| compound | symmetry | case | theory | remark | volume per atom [Å³/atom] | lab value |
|---|---|---|---|---|---|---|
| Bi<sub>3</sub>AsS<sub>2</sub>Se<sub>4</sub> | Cm, no. 8 | - | BEEF-vdW | - | 30 | - |
| NiSbO2 | C2221 | +2% uniaxial strain along [100] | MACE-MPA-0 (machine-learned potential) | doubtful: it relaxed to a cell whose proportions differ from the given one's by over 8% | 16 | - |
| AlIn<sub>2</sub>As<sub>2</sub>N | Imm2, no. 44 | - | BEEF-vdW | - | 22 | - |
| Zn<sub>2</sub>STe | P-4m2, no. 115 | under uniaxial strain of -1.6% in the [001] direction | DFT (PBEsol) | - | 23 | - |
| hafnium oxide | Pa-3, no. 205 | - | optB88-vdW | - | 11 | HfO2 (P21/c): volume 11.53 Å³/atom (diffraction) |
| NbFr<sub>2</sub>SeI<sub>3</sub>Cl<sub>2</sub> | Cm, no. 8 | - | DFT (PBEsol) | - | 38 | - |
| Sn<sub>2</sub>GeSiO<sub>8</sub> | C2/m, no. 12 | - | r2SCAN meta-GGA | - | 10 | - |
| Zr2TiGa | P4/mmm | - | r2SCAN+D3(BJ)-ATM | - | 19 | - |
| In7P3Bi2Sb2 | R3m | - | PET-OMAD-S (machine-learned potential) | - | 31 | - |
| β-silver aluminate | - | under uniaxial strain of +4.5% in the [001] direction | PET-OMat-S (machine-learned potential) | - | 13 | unstrained AgAlO2 (Pna21): volume 12.73 Å³/atom (diffraction) |
| 2H-silicon carbide | - | - | r2SCAN meta-GGA | - | 10 | volume 10.34 Å³/atom (diffraction) |
| silver bismuthate | C2/m, no. 12 | - | r2SCAN+D4 | - | 15 | AgBiO3 (R-3): volume 14.81 Å³/atom (diffraction) |
| Na<sub>2</sub>Cs<sub>2</sub>STe | P4mm, no. 99 | - | PET-OMat-S (machine-learned potential) | - | 36 | - |
| Al<sub>2</sub>PdRu | Fm-3m, no. 225 | - | r2SCAN meta-GGA | - | 14 | - |
| Cd2HgMg2S5 | R3m | - | MACE-MPA-0 (machine-learned potential) | - | 25 | - |
| In<sub>3</sub>Zr | I4/mmm, no. 139 | (001) in-plane biaxial strain of -1.2% | MS-PBEl | - | 22 | - |
| Cu<sub>2</sub>Ca<sub>2</sub>Ge<sub>2</sub>C | C2/m, no. 12 | - | HSE06 hybrid DFT | - | 18 | - |
| AlRu<sub>2</sub>Ge | P4/mmm, no. 123 | - | PET-OMAD-S (machine-learned potential) | - | 13 | - |
| TaS<sub>2</sub>F | Imma, no. 74 | - | SevenNet-0 (machine-learned potential) | - | 24 | - |
| t-lanthanum vanadate | - | at a pressure of 4.5 GPa | CHGNet 0.3.0 (machine-learned potential) | - | 15 | LaVO4 (P21/c) at ambient pressure: volume 13.90 Å³/atom (293 K, diffraction) |
| Ca<sub>2</sub>SrBaO<sub>4</sub> | P4/mmm, no. 123 | - | r2SCAN+D3(BJ)-ATM | - | 17 | - |
| GaAlTa<sub>8</sub>Ge<sub>2</sub> | P422, no. 89 | - | r2SCAN meta-GGA | - | 17 | - |
| Y2Ge2O7 | C2/m | - | r2SCAN+D3(BJ) | - | 14 | Y2Ge2O7 (P43212): volume 13.01 Å³/atom (295 K, diffraction) |
| AlPt<sub>3</sub>Ni | Cm, no. 8 | - | r2SCAN meta-GGA | - | 14 | - |
| Pt<sub>2</sub>Ti<sub>2</sub>S<sub>3</sub>Se<sub>5</sub> | Pm, no. 6 | under uniaxial strain of +2.25% in the [001] direction | HSE06+D3(BJ) | - | 20 | - |
| Al4PAs3 | P-4m2 | - | GFN1-xTB (tight binding) | - | 22 | - |
| TiZr | P-6m2, no. 187 | 3:3 superlattice | r2SCAN meta-GGA | - | 20 | - |
| CdCsSb | P6<sub>3</sub>/mmc, no. 194 | - | r2SCAN meta-GGA | - | 41 | - |
| wurtzite cadmium telluride | - | - | DFT-LDA | - | 33 | CdTe (F-43m): volume 34.01 Å³/atom (diffraction) |
| Ga<sub>3</sub>Cu<sub>2</sub>La | P6/mmm, no. 191 | (10-10) in-plane biaxial strain of +1.6% | AM05 | - | 17 | - |
| AuNiCaSi<sub>2</sub> | I-4m2, no. 119 | - | HSE12s | - | 17 | - |
| NiRu<sub>5</sub> | P-6m2, no. 187 | - | mBEEF | - | 13 | - |